PET-OMAD-S (machine-learned potential) predicts that Ge5Sn (#119) has a modulus of rigidity (Hill average) of 31.02 GPa, an aggregate Young's modulus Y (VRH) of 78.92 GPa, a stiffness matrix element C11 of 104.1 GPa, a stiffness matrix element C12 of 26.22 GPa, a stiffness matrix element C13 of 42.78 GPa and a stiffness matrix element C33 of 87.81 GPa.
GLLB-SC gives cubic BaF2 a calculated band gap of 12.64 eV. Measurements on it find a band gap of 11.0 eV (cubic fluorite).
HSEsol gives γ-CuBr (F-43m) a calculated band gap of 2.08 eV. In experiments on it, the band gap is 2.94 eV (cubic, 293 K).
r2SCAN+SOC gives half-Heusler TiPtGe a calculated band gap of 0.96 eV.
GGA-PBEsol gives MoNbSi (#156) a density of states within about 0.2 eV of the Fermi energy of 0.649 states/eV per atom, an average electron speed at the Fermi level of 5.457 10⁵ m/s, a modulus of rigidity (Hill average) of 45.28 GPa, an aggregate Young's modulus Y (VRH) of 125.4 GPa, a stiffness matrix element C11 of 241.8 GPa and a stiffness matrix element C12 of 111.4 GPa.
GGA-PBEsol gives ZnO ((0001) in-plane biaxial strain of +1.5%) a lattice strain perpendicular to the (0001) planes of -1.587 %.
GGA-PBEsol gives Nowotny–Juza LiZnAs (under 12 GPa pressure) (remark: without LO-TO splitting) a highest Γ-point phonon frequency of 416 cm-1.
GGA-PBE gives antifluorite Rb2Te (#225) (remark: doubtful) a m_h* (harmonic average over directions) of 2.394 m₀.
GW (G₀W₀@PBE) gives rock-salt SrS (#225) a calculated band gap of 4.05 eV. When it is measured, the band gap is 4.3 eV (rock salt, indirect).
MEAM (force field) predicts that alpha-Ti has an atomic volume of 17.6 A^3/atom. In experiments on Ti (P63/mmc), the volume is 17.66 Å³/atom (diffraction).
MACE-MPA-0 (machine-learned potential) gives ScInN2 (R-3m) a bulk modulus K of 158 GPa.
GGA-PBEsol predicts that CaRh2P2 (I4/mmm) has a bulk modulus K of 151 GPa.
GW (G₀W₀@PBE) gives CaC2 (#139) a calculated E_g^dir of 4.162 eV.
GGA-PBE predicts that AuGa2 (#225) has an atomic volume of 20.0 A^3/atom. Experiment gives it a volume of 18.57 Å³/atom (diffraction).
GGA-PBEsol gives rock-salt SrO (under 12 GPa pressure) an atomic volume of 15.3 A^3/atom. In the lab, SrO (Fm-3m) at ambient pressure shows a volume of 14.99 Å³/atom (diffraction).
GGA-PBE predicts that hcp Lu has a density of states within about 0.2 eV of the Fermi energy of 1.737 states/eV per atom and an average electron speed at the Fermi level of 2.886 10⁵ m/s.